Simulation summary

We ran evGW0 from r2SCAN on Sr<sub>5</sub>Sn<sub>2</sub>P<sub>6</sub> [Pbam, #55] and found that its smallest direct gap from eigenvalue self-consistent GW0 is 1.38 eV.
We ran evGW0 from r2SCAN on BaAg<sub>2</sub>F<sub>4</sub> [I4<sub>1</sub>/a, #88] and found that its smallest direct gap from eigenvalue self-consistent GW0 is 4.82 eV.
We ran evGW0 from r2SCAN on ZnAl<sub>4</sub>As<sub>4</sub>Se [R3m, #160] and found that its smallest direct gap from eigenvalue self-consistent GW0 is 2.86 eV.
We ran evGW0 from r2SCAN on tetragonal Y<sub>2</sub>Ge<sub>2</sub>O<sub>7</sub> and found that its smallest direct gap from eigenvalue self-consistent GW0 is 6.95 eV.
When β-NaFeO2-type MgSiN<sub>2</sub> is calculated with evGW0 from r2SCAN, the smallest direct gap from eigenvalue self-consistent GW0 is 6.94 eV. As measured, MgSiN2 (Pna21) has a smallest direct gap of 6.35 eV (film, optical transmittance).
When MgHgSe<sub>2</sub> [I-42d, #122] is calculated with evGW0 from r2SCAN, the smallest direct gap from eigenvalue self-consistent GW0 is 2.12 eV.